formula	symmetry	functional	result	expt.
Zn5MgS3Te3	P31m	PBEsol	isotropic shear modulus μ (Hill approximation) 23.07 GPa; polycrystalline Young's modulus (Hill) 60.79 GPa; max. Γ phonon freq. (computed cell) 364.4 cm-1; Mg2STe–Zn2STe mixing energy (P3m1 endmembers as reference) 36.48 meV atom⁻¹; Poisson's ratio from the Hill-averaged bulk and shear moduli 0.318; longitudinal acoustic velocity (polycrystalline average) 4.254 km s⁻¹	-
Tl2Te5	I4/m	PBE+D3(BJ)	isotropic shear modulus μ (Hill approximation) 14.01 GPa; polycrystalline Young's modulus (Hill) 34.45 GPa; c11 42.56 GPa; c12 8.70 GPa; c13 10.29 GPa; c33 47.64 GPa	-
TaW2Mo2	C2/m	EAM (force field)	isotropic shear modulus μ (Hill approximation) 122.8 GPa; polycrystalline Young's modulus (Hill) 319.3 GPa; Poisson's ratio from the Hill-averaged bulk and shear moduli 0.300; longitudinal acoustic velocity (polycrystalline average) 5.315 km s⁻¹; aggregate shear-wave velocity V_S 2.842 km s⁻¹; Debye temperature from elastic constants 373.7 K	-
Ta	Im-3m	PET-OMAD-S (machine-learned potential)	isotropic shear modulus μ (Hill approximation) 25.75 GPa; polycrystalline Young's modulus (Hill) 73.69 GPa; c11 205.3 GPa; c12 163.4 GPa; c44 29.54 GPa; Poisson's ratio from the Hill-averaged bulk and shear moduli 0.431	shear modulus = 69 GPa (bcc (A2)), Young's modulus = 186 GPa (bulk), C11 = 260.2 GPa (bcc, 298 K), C12 = 161 GPa (bcc), C44 = 82.5 GPa (single crystal, 293 K, adiabatic), Poisson's ratio = 0.36 (bcc)
Y2PN	P4/mmm	r2SCAN	isotropic shear modulus μ (Hill approximation) 83.56 GPa; polycrystalline Young's modulus (Hill) 200.4 GPa; YN–YP mixing energy (Fm-3m endmembers as reference) 358.8 meV atom⁻¹; Poisson's ratio from the Hill-averaged bulk and shear moduli 0.199; longitudinal acoustic velocity (polycrystalline average) 6.764 km s⁻¹; aggregate shear-wave velocity V_S 4.146 km s⁻¹	-
Pt2CoFe	Pmmm	EAM (force field)	isotropic shear modulus μ (Hill approximation) 61.52 GPa; polycrystalline Young's modulus (Hill) 169.1 GPa; Poisson's ratio from the Hill-averaged bulk and shear moduli 0.374; longitudinal acoustic velocity (polycrystalline average) 4.333 km s⁻¹; aggregate shear-wave velocity V_S 1.942 km s⁻¹; Debye temperature from elastic constants 278.4 K	-
GaAlIn2O6	R3	MACE-MPA-0 (machine-learned potential)	isotropic shear modulus μ (Hill approximation) 81.32 GPa; polycrystalline Young's modulus (Hill) 210.1 GPa; max. Γ phonon freq. (computed cell) 628.1 cm-1; Poisson's ratio from the Hill-averaged bulk and shear moduli 0.291; longitudinal acoustic velocity (polycrystalline average) 6.582 km s⁻¹; aggregate shear-wave velocity V_S 3.571 km s⁻¹	-
Si5Ge3Sn2	R3m	PET-OMat-S (machine-learned potential)	isotropic shear modulus μ (Hill approximation) 38.51 GPa; polycrystalline Young's modulus (Hill) 95.52 GPa; c11 114.7 GPa; c12 33.06 GPa; c13 31.21 GPa; c33 131.6 GPa	-
zinc-blende SiGe	-	PET-OMAD-S (machine-learned potential)	isotropic shear modulus μ (Hill approximation) 46.46 GPa; polycrystalline Young's modulus (Hill) 116.0 GPa; ΔE_mix vs. Fd-3m Si and Fd-3m Ge 11.05 meV atom⁻¹; Poisson's ratio from the Hill-averaged bulk and shear moduli 0.248; longitudinal acoustic velocity (polycrystalline average) 5.928 km s⁻¹; aggregate shear-wave velocity V_S 3.432 km s⁻¹	-
InGaAlAs3	P3m1	PET-OMAD-S (machine-learned potential)	isotropic shear modulus μ (Hill approximation) 30.50 GPa; polycrystalline Young's modulus (Hill) 78.32 GPa; c11 106.0 GPa; c12 40.12 GPa; c13 32.63 GPa; c33 121.5 GPa	-
Au3Cu3Ni2	P2/m	PET-OMat-S (machine-learned potential)	isotropic shear modulus μ (Hill approximation) 43.44 GPa; polycrystalline Young's modulus (Hill) 119.1 GPa; max. Γ phonon freq. (computed cell) 239.8 cm-1; NiCu3–NiAu3 mixing energy (R-3m endmembers as reference) -23.59 meV atom⁻¹; Poisson's ratio from the Hill-averaged bulk and shear moduli 0.370; longitudinal acoustic velocity (polycrystalline average) 3.961 km s⁻¹	-
Hg4Zn2SeS2Te3	Pm	Stillinger-Weber (force field)	isotropic shear modulus μ (Hill approximation) 18.85 GPa; polycrystalline Young's modulus (Hill) 50.92 GPa; max. Γ phonon freq. (computed cell) 405.2 cm-1; Hg4Zn2Se3Te3–Hg4Zn2S3Te3 mixing energy (Pm endmembers as reference) -1.994 meV atom⁻¹	-
Cu2InAlO4	R-3m	PBEsol	isotropic shear modulus μ (Hill approximation) 48.64 GPa; polycrystalline Young's modulus (Hill) 131.8 GPa; c11 199.3 GPa; c12 86.36 GPa; c13 111.4 GPa	-
D03 NiFe3	-	PET-OMat-S (machine-learned potential)	isotropic shear modulus μ (Hill approximation) 61.21 GPa; polycrystalline Young's modulus (Hill) 162.9 GPa; Poisson's ratio from the Hill-averaged bulk and shear moduli 0.331; longitudinal acoustic velocity (polycrystalline average) 5.441 km s⁻¹; aggregate shear-wave velocity V_S 2.736 km s⁻¹; Debye temperature from elastic constants 404.9 K	-
Cd6Te5Se	Cm	Stillinger-Weber (force field)	isotropic shear modulus μ (Hill approximation) 21.29 GPa; polycrystalline Young's modulus (Hill) 55.04 GPa; max. Γ phonon freq. (computed cell) 229.6 cm-1	-
AlGaO3	R3	SevenNet-0 (machine-learned potential)	isotropic shear modulus μ (Hill approximation) 95.81 GPa; polycrystalline Young's modulus (Hill) 243.9 GPa; c11 374.3 GPa; c12 150.2 GPa; c13 77.52 GPa; c33 284.7 GPa	-
ScLaY2Si4O14	C2	MACE-MPA-0 (machine-learned potential)	isotropic shear modulus μ (Hill approximation) 48.55 GPa; polycrystalline Young's modulus (Hill) 129.2 GPa; max. Γ phonon freq. (computed cell) 1020 cm-1; YScSi2O7–YLaSi2O7 mixing energy (C2 endmembers as reference) 18.67 meV atom⁻¹; Poisson's ratio from the Hill-averaged bulk and shear moduli 0.331; longitudinal acoustic velocity (polycrystalline average) 6.986 km s⁻¹	-
Ga2In3P3As2	Cm	PBE	isotropic shear modulus μ (Hill approximation) 34.19 GPa; polycrystalline Young's modulus (Hill) 86.10 GPa	-
MgSiO3	R32	rigid-ion Morse (force field)	isotropic shear modulus μ (Hill approximation) 75.17 GPa; polycrystalline Young's modulus (Hill) 201.9 GPa; c11 339.8 GPa; c12 177.6 GPa; c13 110.5 GPa; c33 457.0 GPa	MgSiO3 (perovskite): shear modulus = 177 GPa (single crystal, aggregate average, Brillouin spectroscopy); MgSiO3 (phase not stated): Young's modulus = 90 GPa (ceramic)
Al4AsP3	Cm	PET-OMat-S (machine-learned potential)	isotropic shear modulus μ (Hill approximation) 44.52 GPa; polycrystalline Young's modulus (Hill) 112.2 GPa; max. Γ phonon freq. (computed cell) 418.6 cm-1; AlAs–AlP mixing energy (P63mc endmembers as reference) 5.438 meV atom⁻¹; Poisson's ratio from the Hill-averaged bulk and shear moduli 0.260; Vickers hardness (empirical model) 6.722 GPa	-
Bi4LaMg4Na	P2/m	PET-MAD-S 1.6 (machine-learned potential)	isotropic shear modulus μ (Hill approximation) 21.80 GPa; polycrystalline Young's modulus (Hill) 54.05 GPa	-
Sc2CaTe2Se2	P2/m	PET-OMat-S+D3(BJ) (machine-learned potential)	isotropic shear modulus μ (Hill approximation) 28.28 GPa; polycrystalline Young's modulus (Hill) 69.94 GPa; max. Γ phonon freq. (computed cell) 282.3 cm-1; Poisson's ratio from the Hill-averaged bulk and shear moduli 0.236; longitudinal acoustic velocity (polycrystalline average) 4.181 km s⁻¹; aggregate shear-wave velocity V_S 2.457 km s⁻¹	-
NbTa2C3	Immm	PET-OMat-S (machine-learned potential)	isotropic shear modulus μ (Hill approximation) 173.8 GPa; polycrystalline Young's modulus (Hill) 438.6 GPa; Poisson's ratio from the Hill-averaged bulk and shear moduli 0.262; longitudinal acoustic velocity (polycrystalline average) 6.692 km s⁻¹; aggregate shear-wave velocity V_S 3.802 km s⁻¹; Debye temperature from elastic constants 560.9 K	-
TaYO4	P21	MACE-MPA-0 (machine-learned potential)	isotropic shear modulus μ (Hill approximation) 76.64 GPa; polycrystalline Young's modulus (Hill) 197.8 GPa	TaYO4 (P2/c): Young's modulus = 182 GPa (film, nanoindentation)